{"compound": "MgHgF₃", "space_group": "Pm3̄m, no. 221", "method": "DFT-PBE", "mean density of states in a window of roughly ±0.2 eV centred on EF [states/eV per atom]": 0.454}
{"compound": "TaVN₂", "space_group": "Amm2, no. 38", "method": "DFT-PBE", "remark": "doubtful: it includes the strain energy of another functional's geometry", "E_f [eV/atom]": -1.11}
{"compound": "Sb₃B₅As₈", "space_group": "Pm, no. 6", "method": "PET-MAD-S 1.6 (machine-learned potential)", "bulk elastic modulus [GPa]": 29}
{"compound": "In2GaN3", "space_group": "P3m1", "method": "HSEsol", "calculated smallest direct gap [eV]": 1.013}
{"compound": "rutile TiO2", "space_group": "P42/mnm", "system": "at 4.5 GPa", "expt.": "TiO2 (rutile, P42/mnm) at ambient pressure: smallest direct gap 3.2 eV", "method": "GLLB-SC", "calculated smallest direct gap [eV]": 3.766}
{"compound": "Na₂S", "space_group": "P6₃/mmc, no. 194", "system": "P = 4 GPa", "method": "GW (G₀W₀@PBE)", "calculated smallest direct gap [eV]": 3.606}
{"compound": "VNi₃GeSi₃", "space_group": "Pm, no. 6", "method": "DFT (LDA)", "E_f [eV/atom]": -0.41}
{"compound": "CuAu-ordered GaAlN₂", "space_group": "P4̄m2, no. 115", "method": "HSE06@PBE", "calculated smallest direct gap [eV]": 4.174}
{"compound": "Pt₄CoAl₃", "space_group": "P3m1, no. 156", "method": "DFT-PBE", "net magnetic moment μ [Bohr magnetons per atom]": 0.16}
{"compound": "SiC3", "space_group": "Pmm2", "system": "at 8 GPa", "method": "PBE+D3(BJ)", "dilatation ΔV/V [%]": -13.25}
{"compound": "Sn7Ge3Pb2", "space_group": "P3m1", "method": "MACE-MPA-0 (machine-learned potential)", "remark": "without LO-TO splitting", "highest optical phonon frequency at Γ [cm^-1]": 209}
{"compound": "FeCo₂IrAl₈", "space_group": "P4/mmm, no. 123", "system": "P = 4 GPa", "method": "DFT-PBE", "cell volume per atom [Å³/atom]": 15.3}
{"compound": "rock-salt HfN", "space_group": "Fm-3m", "expt.": "formation enthalpy -373.6 kJ/mol (298.15 K)", "method": "DFT-PBE", "E_f [eV/atom]": -1.87}
{"compound": "Ti₃SnS₈", "space_group": "P4̄m2, no. 115", "method": "rev-vdW-DF2", "cell volume per atom [Å³/atom]": 19.5}
{"compound": "IrNi₂Cu₂Al₅", "space_group": "Cm, no. 8", "system": "(001)-plane biaxial strain: -2%", "method": "PET-OMat-S (machine-learned potential)", "energy difference ΔE with respect to the unstrained lattice [meV atom⁻¹]": 9.376, "mean biaxial stress (tension positive) [GPa]": -5.538}
{"compound": "In2GeGa2Te5", "space_group": "R3m", "method": "PET-OMat-S (machine-learned potential)", "shear modulus (VRH average) [GPa]": 15.72, "E_VRH [GPa]": 41.66, "stiffness matrix element C11 [GPa]": 65.14, "stiffness matrix element C12 [GPa]": 29.32, "stiffness matrix element C13 [GPa]": 26.98, "stiffness matrix element C33 [GPa]": 59.84}
{"compound": "LiCuPbN₂", "space_group": "P4̄m2, no. 115", "method": "DFT-PBEsol", "remark": "doubtful", "mean density of states in a window of roughly ±0.2 eV centred on EF [states/eV per atom]": 0.161}
{"compound": "InAlN₂", "space_group": "P3m1, no. 156", "method": "DFT (LDA)", "remark": "doubtful", "low-frequency dielectric constant": 10.4}
{"compound": "Sc₃Al₂InN₆", "space_group": "C2/m, no. 12", "method": "DFT-PBE", "electron effective mass [m0]": 0.28}
{"compound": "TaMoS₄", "system": "atomically thin sheet", "method": "WC", "mean density of states in a window of roughly ±0.2 eV centred on EF [states/eV per atom]": 0.433}
{"compound": "Cs₃HoBr₆", "space_group": "Fm3̄m, no. 225", "method": "SevenNet-l3i5 (machine-learned potential)", "lowest zone-center optical phonon frequency (negative if imaginary) [cm^-1]": -26.11}
{"compound": "Co₂GaSn", "space_group": "P4/mmm, no. 123", "system": "P = 9 GPa", "method": "DFT-PBEsol", "remark": "doubtful: the average over energy may be far from the value at the Fermi level itself, and can even change the other way", "mean density of states in a window of roughly ±0.2 eV centred on EF [states/eV per atom]": 0.480, "electron spin polarization in an energy window around EF [%]": 13.53}
{"compound": "RbGaH4", "space_group": "I-4m2", "system": "+3% shear strain between [001] and [110]", "method": "DFT-PBEsol", "average nearest-neighbor distance [Å]": 1.830, "minimum distance from H to its nearest neighbors [Å]": 1.628, "maximum distance from H to its first-shell neighbors [Å]": 1.629}
{"compound": "CdSn₃O₄", "system": "atomically thin sheet, uniaxial ΔL/L0 = -1% along the in-plane direction orthogonal to a shortest lattice vector", "method": "DFT-PBEsol", "calculated smallest direct gap [eV]": 1.709}
{"compound": "Au₂CuSn₃", "space_group": "P6₃/mcm, no. 193", "method": "PET-MAD-S 1.6 (machine-learned potential)", "E_f [eV/atom]": -0.06}
{"compound": "Hf₃Ni₂Si₃", "space_group": "Cmcm, no. 63", "system": "(100)-plane biaxial strain: +1.2%", "method": "DFT-PBEsol", "mean density of states in a window of roughly ±0.4 eV centred on EF [states/eV per atom]": 0.491, "energy difference ΔE with respect to the unstrained lattice [meV atom⁻¹]": 3.844, "mean biaxial stress (tension positive) [GPa]": 3.521}
{"compound": "LiCuBr₂", "space_group": "P4̄m2, no. 115", "system": "(001)-plane biaxial strain: +1.5%", "method": "r2SCAN+D3(BJ)", "energy difference ΔE with respect to the unstrained lattice [meV atom⁻¹]": 0.646, "mean biaxial stress (tension positive) [GPa]": 0.297}
{"compound": "GaTe", "system": "atomically thin sheet", "method": "PET-OMat-S+D3(BJ) (machine-learned potential)", "remark": "without LO-TO splitting", "highest optical phonon frequency at Γ [cm^-1]": 282}
{"compound": "In₇GaTeSe₇", "space_group": "P3m1, no. 156", "method": "PET-MAD-S 1.6+D3(BJ) (machine-learned potential)", "E_f [eV/atom]": -0.63}
{"compound": "double perovskite LiBa₂ReO₆", "space_group": "Fm3̄m, no. 225", "method": "DFT-PBEsol", "E_f [eV/atom]": -2.45}
{"compound": "hexagonal WO₃", "space_group": "P6/mmm, no. 191", "system": "P = 8 GPa", "expt.": "WO3 (P6/mmm): band gap 2.81 eV (nanostructure, UV-vis diffuse reflectance)", "method": "DFT-PBE", "calculated electronic band gap [eV]": 0.56}
{"compound": "YScO3", "space_group": "P63/mmc", "system": "+3% biaxial strain in the (0001) plane", "method": "DFT (LDA)", "cell volume per atom [Å³/atom]": 13.3}